a hydrogen-like model (on r2SCAN's band mass) gives substitutional silver on the cadmium site in CdCu2GeS2Se2 (space group #5) (remark: a hydrogen-like estimate) a defect acceptor level above the valence band edge of 0.05 eV and a deepest defect level measured from the nearest band edge of 0.05 eV. optB86b-vdW predicts that Br2CaO2Pb2 (space group #12) has a calculated min. direct gap of 2.48 eV. DFT (r2SCAN) predicts that CdNSc3 (space group #221) has a magnetic moment of 0.00 μ_B/atom. r2SCAN+rVV10 predicts that ScSiV (space group #71) has a largest atom-resolved magnetic moment of 1.24 Bohr magnetons, a magnetization of 0.08 T, a magnitude of the spin polarisation of the Fermi-level density of states of 39 % and a lowest energy among non-FM spin configurations, referenced to FM of -39 meV per magnetic atom. In experiments on CaGeO3 (Pnma), the bulk modulus is 194.6 GPa (ultrasonic interferometry with synchrotron X-rays). DFT (r2SCAN) gives CaGeO3 (space group #14) an incompressibility of 83 GPa. DFT (r2SCAN) gives Ti16Ge8Si24C (space group P1) (no spin) a formation energy per atom of -0.42 eV atom⁻¹. r2SCAN+rVV10 predicts that MgSe2Tl2 (space group #166) (element: Se) has a surface selenium vacancy formation energy of 3.18 eV. derived from HSE06, and from the study of self-trapping (r2SCAN, with the carrier's self-interaction removed), with any spin-orbit correction gives B3O6Sc (space group #72) a calculated energy gap, corrected for any spin-orbit coupling, minus the depth of the self-trapped hole (STH) state measured from the VBM of 3.57 eV.